r2SCAN+U run on CoSi(BO₃)₂ in No. 148 finished: average volume per atom = 8.2 Å3/atom
r2SCAN meta-GGA run on Sr₂InF₇ in No. 14 finished: average volume per atom = 13.9 Å3/atom [measured: volume = 13.81 Å³/atom (diffraction)]
r2SCAN meta-GGA run on BaSn2O5 in I-4m2 finished: average volume per atom = 13.9 Å3/atom
r2SCAN meta-GGA run on rhombohedral Ni3Se2 in R32 finished: average volume per atom = 14.9 Å3/atom [measured: volume = 15.21 Å³/atom (diffraction)]
r2SCAN+U+rVV10 run on Rb₄MnCl₆ in No. 167 finished: average volume per atom = 30.4 Å3/atom
r2SCAN+rVV10 run on Bi2S5 in P21 finished: average volume per atom = 26.8 Å3/atom
r2SCAN meta-GGA run on Ba2GaO3 in P63mc finished: average volume per atom = 18.8 Å3/atom
r2SCAN meta-GGA run on Zn₆Fe₁₀S₂₁ in No. 1 finished: average volume per atom = 21.1 Å3/atom
r2SCAN meta-GGA run on GeRuO₄ in No. 113 finished: average volume per atom = 9.9 Å3/atom
r2SCAN meta-GGA run on YAlO3 in Cmcm finished: average volume per atom = 10.2 Å3/atom [measured: YAlO3 (P63/mmc): volume = 12.34 Å³/atom (diffraction)]
r2SCAN+rVV10 run on WZn3As4 in Pmn21 finished: average volume per atom = 22.5 Å3/atom
r2SCAN+rVV10 run on InReS₃ in No. 119 finished: average volume per atom = 22.2 Å3/atom
r2SCAN meta-GGA run on Ti₂Co₃RuIn₂ in No. 224 finished: average volume per atom = 14.4 Å3/atom
r2SCAN+rVV10 run on Mg₃BiAs₂P in No. 156 finished: average volume per atom = 22.7 Å3/atom
r2SCAN+rVV10 run on CuGaP in Pmm2 finished: average volume per atom = 17.0 Å3/atom
r2SCAN meta-GGA run on silver aluminate in No. 122 finished: average volume per atom = 12.7 Å3/atom [measured: AgAlO2 (P63/mmc): volume = 11.09 Å³/atom (diffraction)]